First-principles data

Calculations on Mg2Co5B4 [Fmmm] with DFT (r2SCAN) (remark: the magnetic order is undecided) yield a net magnetic moment μ of 0.07 μB per atom.
Calculations on C4H6O3N2 [P2_12_12_1] with r²SCAN+D4 yield a net magnetic moment μ of 0.00 μB per atom.
With DFT (r2SCAN), we obtain for Ba5Sb3H [I4/mcm] a net magnetic moment μ of 0.00 μB per atom.
With DFT (r2SCAN), we obtain for Sr2TeF2 [I4/mmm] a net magnetic moment μ of 0.00 μB per atom.
Calculations on Ca3Hf2O7 [Cmcm] with DFT (r2SCAN) yield a net magnetic moment μ of 0.00 μB per atom.
Calculations on MgZn3O4 [Cm] with hybrid DFT (HSE06) yield a net magnetic moment μ of 0.00 μB per atom.
Calculations on Ta2BC [Pmmn] with DFT (r2SCAN) yield a net magnetic moment μ of 0.00 μB per atom.
With DFT (r2SCAN), we obtain for Ca2MgHgS4 [I-42m] a net magnetic moment μ of 0.00 μB per atom.
With r²SCAN+U, we obtain for Bi3MnO7 [Pm] (remark: the magnetic order is undecided) a net magnetic moment μ of 0.27 μB per atom.
With DFT (PBEsol), we obtain for BaAl4 [I4/mmm] a net magnetic moment μ of 0.00 μB per atom.
Calculations on A15 V3Al with DFT (r2SCAN) yield a net magnetic moment μ of 0.00 μB per atom.
Calculations on Cu4Te3S [Pmn2_1] with r²SCAN+rVV10 yield a net magnetic moment μ of 0.00 μB per atom.
Calculations on Rb2PtTe2 [Immm] with r²SCANh yield a net magnetic moment μ of 0.00 μB per atom.
With DFT (r2SCAN), we obtain for SnV2O6 [P-31m] a net magnetic moment μ of 0.22 μB per atom.
Calculations on Na2RuO3 [C2/m] with DFT (r2SCAN) yield a net magnetic moment μ of 0.00 μB per atom.
Calculations on BaTaO3 [Pm-3m] with DFT (r2SCAN) yield a net magnetic moment μ of 0.00 μB per atom.
Calculations on Ru4Al3Ge [Pmmm] with DFT (r2SCAN) yield a net magnetic moment μ of 0.00 μB per atom.
With DFT (r2SCAN), we obtain for Fe2P (diiron phosphide) [P-62m] a net magnetic moment μ of 1.05 μB per atom. In experiments on it, the saturation moment per atom is 0.98 μB (single crystal, 4.2 K, magnetization along the principal axes).
With DFT (r2SCAN), we obtain for Zr2TiN2 [C2/m] a net magnetic moment μ of 0.00 μB per atom.
With DFT (r2SCAN), we obtain for NbNiRh2 [R-3m] (remark: the magnetic order is undecided) a net magnetic moment μ of 0.12 μB per atom.
With r²SCAN+rVV10, we obtain for As2Se3 [C2/m] a net magnetic moment μ of 0.00 μB per atom.
With DFT (r2SCAN), we obtain for Sr2GeO4 (strontium orthogermanate) [P-3m1] a net magnetic moment μ of 0.00 μB per atom.
Calculations on rock-salt MnTe [Fm-3m] with DFT (r2SCAN) yield a net magnetic moment μ of 0.00 μB per atom.
Calculations on MgZr5N6 [C2/m] with DFT (r2SCAN) yield a net magnetic moment μ of 0.00 μB per atom.